According to G₀W₀@r2SCAN, Ruddlesden–Popper Ba3Zr2O7 (atoms: as cut) has a computed electronic energy gap Eg in the G0W0 approximation of 5.22 eV.
At the G₀W₀@r2SCAN level, HgCd4S5 in R3m, no. 160 shows a computed electronic energy gap Eg in the G0W0 approximation of 1.66 eV.
At the G₀W₀@r2SCAN level, BaCdSbF in P4/nmm, no. 129 shows a computed electronic energy gap Eg in the G0W0 approximation of 1.07 eV.
At the G₀W₀@r2SCAN level, Na2ZrI6 in R-3, no. 148 shows a computed electronic energy gap Eg in the G0W0 approximation of 3.57 eV.
According to G₀W₀@r2SCAN, Cs2PrF5 in Pnma, no. 62 (remark: 4f levels left out) has a computed electronic energy gap Eg in the G0W0 approximation of 10.48 eV.
In the lab, BaGa2GeS6 (trigonal, R3) shows a band gap of 3.26 eV. At the G₀W₀@r2SCAN level, BaGa2GeS6 in P1, no. 1 shows a computed electronic energy gap Eg in the G0W0 approximation of 4.31 eV.
According to G₀W₀@r2SCAN, LiCN in Pnma, no. 62 has a computed electronic energy gap Eg in the G0W0 approximation of 10.22 eV.
According to G₀W₀@r2SCAN, Zn2SeS in P-4m2, no. 115 has a computed electronic energy gap Eg in the G0W0 approximation of 3.13 eV.
At the G₀W₀@r2SCAN level, BiScS3 in R3c shows a computed electronic energy gap Eg in the G0W0 approximation of 2.65 eV.
As measured, Zn2SiO4 (willemite, R-3) has a band gap of 5.4 eV. According to G₀W₀@r2SCAN, Zn2SiO4 in I-42d, no. 122 has a computed electronic energy gap Eg in the G0W0 approximation of 5.73 eV.
Experimentally, GaO(OH) (Pnma) has a band gap of 5.27 eV (film). At the G₀W₀@r2SCAN level, β-GaO(OH) in Pmn21, no. 31 shows a computed electronic energy gap Eg in the G0W0 approximation of 6.13 eV.
When Bi2Te2S (R-3m) is measured, the band gap is 0.22 eV (polycrystal, from the Seebeck coefficient against temperature). At the G₀W₀@r2SCAN level, tetradymite (Bi2Te2S) shows a computed electronic energy gap Eg in the G0W0 approximation of 0.69 eV.
According to G₀W₀@r2SCAN, LiBC in P63/mmc (atoms: as cut) has a computed electronic energy gap Eg in the G0W0 approximation of 1.71 eV.
At the G₀W₀@r2SCAN level, La3YO6 in Ia-3, no. 206 shows a computed electronic energy gap Eg in the G0W0 approximation of 5.05 eV.
At the G₀W₀@r2SCAN level, KAgBi2O4 in C2/m, no. 12 shows a computed electronic energy gap Eg in the G0W0 approximation of 3.22 eV.
In experiments on MgZn2O3 (alloy, P63mc), the band gap is 3.99 eV (film, optical transmission). According to G₀W₀@r2SCAN, MgZn2O3 in Imm2, no. 44 (against: water) has a computed electronic energy gap Eg in the G0W0 approximation of 3.83 eV.